Simulation summary

[GGA-PBEsol] B3 AgBr (remark: without LO-TO splitting): highest zone-center phonon = 116 cm⁻¹; vs experiment: AgBr (Fm-3m): highest zone-centre phonon = 79 cm⁻¹ (290 K, far-infrared reflection)
[GGA-PBEsol] ZrTi2TaN4 [P4mm]: volume = 10.3 Å³ per atom